Calculated properties

- Cd1 Ir2 Se4 (C2/m): r2SCAN bulk modulus 67 GPa
- Be1 S2 Zn1 (I-42d): r2SCAN bulk modulus 87 GPa
- Ca3 N8 Na1 Zr4 (R-3m): r2SCAN bulk modulus 162 GPa
- Mo1 O3 (Pmc2_1): r2SCAN bulk modulus 32 GPa
- Ag1 Cu4 Sn1 (F-43m): r2SCAN bulk modulus 124 GPa
- GeSe (P3m1): r2SCAN+D4 bulk modulus 23 GPa; vs observed: GeSe (Pnma): bulk modulus = 37.9 GPa
- Ag4 Ba1 Mg2 (I4/mmm): r2SCAN bulk modulus 52 GPa
- ScCoSi3 (Cmmm): r2SCAN bulk modulus 139 GPa